{"compound": "ordered Mg0.25Zn0.75S", "space_group": "P-43m", "method": "HSE06 hybrid DFT", "theoretical minimum direct energy gap [eV]": 3.62, "measured": "Mg0.25Zn0.75S (alloy, P63mc): band gap 3.95 eV (film, 300 K, optical transmission)"}
{"compound": "Zn2SnGeSb4", "space_group": "I-4", "method": "HSEsol", "volume per atom [A^3/atom]": 29.2}
{"compound": "Li2(OH)I", "space_group": "Pnma", "system": "(102) surface", "method": "r2SCAN+rVV10", "specific surface energy [J/m^2]": 0.31}
{"compound": "Na2HfSi2O7", "space_group": "P-1", "method": "r2SCAN meta-GGA", "formation energy [eV atom⁻¹]": -3.03}
{"compound": "Ag3Cd", "space_group": "I4/mmm", "method": "phonons alone in r2SCAN, at 300 K", "electron mean free path λ at 300 K (r2SCAN) [nm]": 30.2}
{"compound": "HfW2O8", "space_group": "C2/c", "method": "the Bethe-Salpeter equation for an X-ray absorption spectrum (on r2SCAN's bands)", "remark": "at one of O's 4 sites", "BSE absorption cross-section at the first O K-edge peak [Mb]": 1.32}
{"compound": "Tl2P2S6", "space_group": "Immm", "method": "r2SCAN+rVV10", "formation energy [eV atom⁻¹]": -0.42}
{"compound": "SrRu2Ge2", "space_group": "I4/mmm", "method": "r2SCAN meta-GGA", "magnetization M [μB per atom]": 0.00}
{"compound": "Sc2Zr2N3", "space_group": "C2/m", "method": "r2SCAN meta-GGA", "modulus of elasticity in shear [GPa]": 115, "elastic modulus [GPa]": 284}
{"compound": "SnN2", "space_group": "Pa-3", "method": "r2SCAN meta-GGA", "bulk modulus K [GPa]": 211, "measured": "bulk modulus 219 GPa"}
{"compound": "greenockite (CdS)", "system": "temperature: 300", "method": "Boltzmann equation in PBEsol", "average lattice thermal conductivity at 300 K from the Boltzmann transport equation (PBEsol) [W m⁻¹ K⁻¹]": 12.57, "lowest directional κ_L at 300 K from the PBEsol phonon Boltzmann transport equation [W m⁻¹ K⁻¹]": 12.18, "ratio of κ_ph in the most conductive direction to that in the least conductive (300 K, Boltzmann equation, PBEsol)": 1.10, "average fractional linewidth Γ/ω at T = 300 K from the phonon BTE with PBEsol force constants [%]": 0.78, "relative contribution of phonon coherences to the lattice thermal conductivity at 300 K (BTE, PBEsol) [%]": 0.34, "measured": "thermal conductivity 20 W/(m K) (300 K, approximate)"}
{"compound": "YAuZn11", "space_group": "C2/m", "method": "r2SCAN meta-GGA", "clean-limit coherence length (r2SCAN) [nm]": 2164, "r2SCAN London penetration depth λ_L in the clean limit [nm]": 42, "electron–phonon coupling constant times mean square phonon energy [meV²]": 80.1, "α²F-weighted log-average phonon energy from r2SCAN [meV]": 10.3}